{"formula": "iodine trifluoride", "sg": "P-1, No. 2", "xc": "r2SCAN", "computed band gap Eg [eV]": 2.12}
{"formula": "scandium bismuth oxide (ScBiO4)", "sg": "Cmmm, No. 65", "xc": "HSE06", "computed Eg (direct) [eV]": 1.931, "directionally averaged hole effective mass (harmonic mean) [m₀]": 1.600}
{"formula": "scandium silver selenide (ScAgSe2)", "sg": "P-3m1, No. 164", "case": "+0.75% biaxial strain in the (10-10) plane", "xc": "HSE06", "volume per atom [Å3/atom]": 22.1}
{"formula": "Al8NAs4Sb3", "sg": "R3m", "xc": "PET-OMat-S (machine-learned potential)", "volume per atom [Å3/atom]": 24.2}
{"formula": "Ca1 Pb1 Sn1 Sr1 Te4", "sg": "P2/m, No. 10", "xc": "r2SCAN", "computed Eg (direct) [eV]": 1.559}
{"formula": "intermetallic Zr8Cu2FeNi", "sg": "P422, No. 89", "xc": "HSE06", "N(E) within ~0.4 eV of EF [states/eV per atom]": 0.839}
{"formula": "As1 Se1 U1", "sg": "P4/nmm, No. 129", "xc": "PBEsol", "volume per atom [Å3/atom]": 20.9, "expt.": "volume = 22.11 Å³/atom (diffraction)"}
{"formula": "intermetallic VCu3", "sg": "Pm-3m, No. 221", "xc": "MACE-MPA-0 (machine-learned potential)", "volume per atom [Å3/atom]": 12.8}